Calculated properties

| Compound | Space group | Case | Functional | Remark | Result | expt. |
|---|---|---|---|---|---|---|
| Au2 Sn1 Y2(1 0 1) surface | P42/mnm | slab thickness = 10.7 Å | HSE06 | doubtful: it includes the strain energy of another functional's geometry | specific surface energy 1.02 J/m² | - |
| C1 N3 Nb3 Zr1(11-20) surface | P3m1 | slab thickness = 4.6 Å | r²SCAN+SOC | - | WF 3.87 eV | - |
| ordered Cd0.25Zn0.625Hg0.125S0.25Te0.75 | Amm2 | - | TPSSh | - | calculated band gap 1.39 eV | - |
| Ba1 Ge1 Ni1(0 0 1) surface | Cmce | slab thickness = 11.6 Å | r²SCAN | - | mean nearest-neighbor separation 2.585 Å; slab thickness d between the centres of the outermost atoms 10.27 Å; minimum distance between any two atoms 2.196 Å | - |
| ordered Hf0.5Ti0.5IrNi2Ge2 | I4mm | - | HSE06 | - | formation energy per atom -0.41 eV/atom | - |
| As1 Fr1 Na2 S4 | I-42m | - | r²SCAN | - | formation energy per atom -0.96 eV/atom | - |
| ordered Cu2Sn0.5Si0.5Te3 | Cm | - | PBEsol | - | formation energy per atom -0.04 eV/atom | - |
| ordered VW2.5Mo2.5 | C2/m | neutral Va_Mo center (site 3 of 3), 36-atom cell, μi = μi(pure element) | PBEsol | - | energy of formation 3.92 eV | - |
| C4 Hf3 V1 | Pm-3m | Y_Hf center, site fraction 1/12 | r²SCAN | - | lattice parameter a 4.562 Å; average of the 6 shortest interatomic distances from the doping site 2.348 Å; volumetric strain based on volume per atom 1.550 % | - |
| Co3 Pd1 Ti4 | C2/m | - | EAM (force field) | - | average volume per atom 14.9 Å³/atom | - |
| Ga2 Mn1 Ta1 | P4/mmm | neutral He_i center, 32-site supercell | r²SCAN | - | max. displacement of host atoms 0.209 Å | - |
| Mg1 Mo1 O4 | Cmcm | - | DSH | - | calculated widest band gap in the vicinity of the Fermi level 7.534 eV; calculated ε(lowest unoccupied) − ε(highest occupied) 7.534 eV | Mg1 Mo1 O4 (C2/m): band gap = 4.97 eV (single crystal, optical absorption edge) |
| In4 La3 Mg2 | C2/m | - | PET-MAD-S 1.6 (machine-learned potential) | - | formation energy per atom -0.59 eV/atom | - |
| Ga2Al | P4/mmm | In substituting for Ga, 1 in 36 | r²SCAN | - | energy of substitution 0.22 eV | - |
| ordered SrMgSi0.5Ge0.5 | P4mm | Pb_Mg center, site fraction 1/8 | HSE06 | - | energy of substitution 1.39 eV | - |
| Rh3 V2(0 1 0) surface | Immm | slab thickness = 5.4 Å | PBEsol | - | density of electronic states g(E) within roughly 0.2 eV on either side of the Fermi level 1.476 states/eV per atom; spin polarization around the Fermi energy 9.00 % | - |
| In1 Nb1 Ta1 | I4mm | neutral Vac_Ta center, 27-site supercell | r²SCAN+SOC | - | density of electronic states g(E) within roughly 0.4 eV on either side of the Fermi level 0.755 states/eV per atom | - |
| Mn1 O5 Si1 Zn1 | P-1 | Re_Mn center (site 1 of 2), site fraction 1/4 | HSE06 | not the ground state | calculated ε(lowest unoccupied) − ε(highest occupied) 0.820 eV; net spin magnetization integrated over the cell 12 Bohr magnetons; highest spin moment of any atom 3.468 Bohr magnetons | - |
| Cu2 La1 Zn2 | I4/mmm | neutral Vac_Zn center, 25-site supercell | HSE12 | - | density of electronic states g(E) within roughly 0.4 eV on either side of the Fermi level 0.467 states/eV per atom | - |
| Cd2 Mg1 S1 Te2 | P3m1 | Hg_Cd center (next to 3 S and 1 Te), site fraction 1/8 | HSE06 | doubtful: it includes the strain energy of another functional's geometry | energy of substitution 0.94 eV | - |
| K1 S1 Tl1 | P21/m | - | SevenNet-0 (machine-learned potential) | without LO-TO splitting | highest Γ-point phonon frequency 180 cm-1 | - |
| Au2 C1 Ti2(10-11) surface | R-3m | slab thickness = 10.5 Å | HISS | - | calculated band gap 0.00 eV | - |
| Au5AgSb | P4/mmm | Si substituting for Sb, 1 in 4 | MS-B86bl | doubtful | density of electronic states g(E) within roughly 0.4 eV on either side of the Fermi level 0.337 states/eV per atom | - |
| B2 PdIn | - | W_In center, site fraction 1/16 | HSE06 | - | energy of substitution 3.83 eV | - |